NaLiNiP2 (space group Cmcm)
functional: hybrid DFT (HSE06)
calculated direct gap Eg^dir: 0.95 eV

calcium iron carbide Ca2FeC (space group Immm)
functional: r2SCAN+rVV10
ρ: 2.54 g/cm³
decomposition energy ΔEd (compound minus competing phases): 196 meV atom⁻¹
atomization energy per atom: 4.19 eV atom⁻¹

scandium magnesium hydride ScMg2H7 (space group I4/mmm)
functional: DFT (r2SCAN)
ρ: 2.14 g/cm³
decomposition energy ΔEd (compound minus competing phases): 83 meV atom⁻¹
atomization energy per atom: 2.70 eV atom⁻¹
D(EF): 0.03 per eV per atom

Lu4B2O9 (space group P21/m)
functional: hybrid DFT (HSE06)
calculated band-gap energy: 6.0 eV

copper scandium molybdenum chloride CuScMoCl7 (space group P-1)
functional: r2SCAN+rVV10
ρ: 3.33 g/cm³
decomposition energy ΔEd (compound minus competing phases): 19 meV atom⁻¹
atomization energy per atom: 3.97 eV atom⁻¹

vanadium beryllium arsenide V2Be3As (space group P6_3/mmc)
functional: DFT (r2SCAN)
formation enthalpy: -0.3 eV atom⁻¹

lithium manganese fluoride LiMnF3 (space group P6_322)
functional: r2SCAN+U
ρ: 3.64 g/cm³
decomposition energy ΔEd (compound minus competing phases): 19 meV atom⁻¹

Ca(BH4)2 (space group P4_12_12)
functional: hybrid DFT (HSE06)
calculated direct gap Eg^dir: 7.67 eV
ρ: 0.88 g/cm³
decomposition energy ΔEd (compound minus competing phases): 12 meV atom⁻¹
experimental value: Ca(BH4)2 (phase not stated): density = 1.069 g/cm³

Ir2SbAsTe2 (space group P2_1)
functional: DFT (r2SCAN)
average volume per atom: 21 Å³/atom

cesium chromium selenide CsCr5Se8 (space group C2/m), transition: Curie
functional: PBE force theorem
Weiss constant θ from force-theorem Jij: 310 K
energy width of the spin-wave dispersion within the force-theorem approach: 102 meV
coefficient D of the long-wavelength magnon dispersion ħω ≈ Dq² from the force theorem: 167 meV Å²

potassium copper iron oxide K4Cu2Fe4O9 (space group C2)
functional: DFT (r2SCAN)
largest atomic magnetic moment: 3.50 μ_B
μ0M: 0.00 T
energy gain of the FM state over the most stable alternative spin configuration: -415.4 meV per magnetic atom

cubic SrMoO3
functional: DFT (r2SCAN)
largest atomic magnetic moment: 0.78 μ_B
μ0M: 0.00 T
absolute spin polarisation at the Fermi level: 0.0 %
energy gain of the FM state over the most stable alternative spin configuration: -95 meV per magnetic atom

anatase HfO2, no spin
functional: DFT-PBE
ρ: 8.13 g/cm³
atomization energy per atom: 7.68 eV atom⁻¹
experimental value: HfO2 (phase not stated): cohesive energy = 7.98 eV per atom (atomization enthalpy at 298 K, from measured heats, thermochemical cycle); HfO2 (tetragonal, P42/nmc): density = 10 g/cm³

cesium sodium phosphide CsNa5P2 (space group P3m1)
functional: DFT (r2SCAN)
formation enthalpy: -0.4 eV atom⁻¹

lanthanum nickel hydride LaNi2H6 (space group P6/mmm)
functional: DFT (r2SCAN)
ρ: 5.79 g/cm³
atomization energy per atom: 3.49 eV atom⁻¹
D(EF): 0.094 per eV per atom

La2NBr2 (space group R-3m)
functional: r2SCAN+rVV10
calculated band-gap energy: 0.0 eV

WIrGa intermetallic (space group F-43m)
functional: DFT-PBE
calculated band-gap energy: 0.0 eV

Li4NH (space group I41/a)
functional: DFT-PBE
average volume per atom: 10 Å³/atom
experimental value: volume = 9.79 Å³/atom (293 K, diffraction)

lithium zinc aluminum sulfide Li3ZnAlS4 (space group Pc)
functional: r2SCANh
net magnetic moment μ: 0.0 μ_B/atom

lithium niobium vanadium fluoride LiNbVF6 (space group P4_2nm)
functional: r2SCAN+U
calculated band-gap energy: 0.8 eV

zirconium hydride Zr3H2 (space group Immm)
functional: DFT (r2SCAN)
calculated band-gap energy: 0.0 eV

double perovskite Ba2MgReO6
functional: DFT-PBE
largest atomic magnetic moment: 0.42 μ_B
μ0M: 0.08 T
absolute spin polarisation at the Fermi level: 81 %
energy gain of the FM state over the most stable alternative spin configuration: 3 meV per magnetic atom
experimental value: saturation moment per atom = 0.0307 μB (2 K, magnetometry at 7 T along the easy [110] axis)

lithium nickel fluoride LiNiF3 (space group Pnma)
functional: DFT (r2SCAN)
calculated band-gap energy: 3.3 eV

AlSbO4 (space group P2/c)
functional: DFT-PBE
ρ: 5.68 g/cm³
decomposition energy ΔEd (compound minus competing phases): 13 meV atom⁻¹
atomization energy per atom: 5.12 eV atom⁻¹

potassium manganese hydride KMnH3 (space group P6_3/mmc)
functional: DFT (r2SCAN)
net magnetic moment μ: 0.8 μ_B/atom

La2AgFeO6 (space group P21/c)
functional: r2SCAN+U
calculated direct gap Eg^dir: 0.54 eV

Zr6PbBi intermetallic (space group C2)
functional: DFT (r2SCAN)
formation enthalpy: -0.3 eV atom⁻¹

LiBePO4 (space group R3)
functional: DFT (r2SCAN)
net magnetic moment μ: 0.0 μ_B/atom

NiBe9 intermetallic (space group R3m)
functional: DFT (r2SCAN)
modulus of elasticity in shear: 117 GPa
Young's modulus (Y): 273 GPa

GdCr2GeAs (space group I4mm)
functional: DFT (r2SCAN)
largest atomic magnetic moment: 7.07 μ_B
absolute spin polarisation at the Fermi level: 8 %

VF4 (space group P21/c)
functional: r2SCAN+U
ρ: 3.30 g/cm³
decomposition energy ΔEd (compound minus competing phases): -30 meV atom⁻¹
experimental value: density = 3.15 g/cm³ (293 K, pyknometry)

cesium palladium silver arsenide CsPdAgAs2 (space group P2_1/m)
functional: DFT (r2SCAN)
average volume per atom: 30 Å³/atom